SevenNet-l3i5+D3(BJ) (machine-learned potential) run on InGa2AlO6 (space group Cm) finished: formation energy = -2.01 eV/atom
LDA run on YTaO₄ (space group P4/nbm) (remark: doubtful: it includes the strain energy of another functional's geometry) finished: formation energy = -3.66 eV/atom [observed: YTaO4 (M' monoclinic, P2/c): formation enthalpy = -2067 kJ/mol (powder, 298 K, oxide melt solution calorimetry with literature oxide enthalpies)]
MACE-MPA-0 (machine-learned potential) run on LaAsO₃ (space group P2₁/m) finished: formation energy = -2.60 eV/atom
LDA run on Mo₂S₃Se (space group P3m1) finished: formation energy = -1.12 eV/atom
MACE-MPA-0+D3(BJ) (machine-learned potential) run on SrMgFeH6 (space group F-43m) finished: formation energy = -0.47 eV/atom
PBEsol run on Cd₂STe (space group P3m1) finished: formation energy = -0.46 eV/atom
LDA run on Ga₇N₂P₃As₂ (space group Cm) finished: formation energy = -0.34 eV/atom
PBEsol run on La5N4Sb (space group C2/m) finished: formation energy = -1.28 eV/atom
PBE+U run on NaHgFeF₆ (space group P321) finished: formation energy = -2.45 eV/atom
LDA run on InGaAl₂N₄ (space group P3m1) (remark: doubtful: it includes the strain energy of another functional's geometry) finished: formation energy = -1.06 eV/atom
PBE run on LiBaH3 (space group Pm-3m) finished: formation energy = -0.54 eV/atom
PBE run on TaReS₂Te₂ (space group P-6m2) (remark: doubtful: it includes the strain energy of another functional's geometry) finished: formation energy = -0.19 eV/atom
LDA run on MgSnO₂ (space group P4mm) finished: formation energy = -1.82 eV/atom
MACE-MPA-0 (machine-learned potential) run on MoNbCo₄ (space group F-43m) finished: formation energy = -0.06 eV/atom
LDA run on Al₂PdAu (space group Fm-3m) finished: formation energy = -0.63 eV/atom
PBE run on AlVC2 (space group P3m1) (remark: doubtful: it includes the strain energy of another functional's geometry) finished: formation energy = 0.15 eV/atom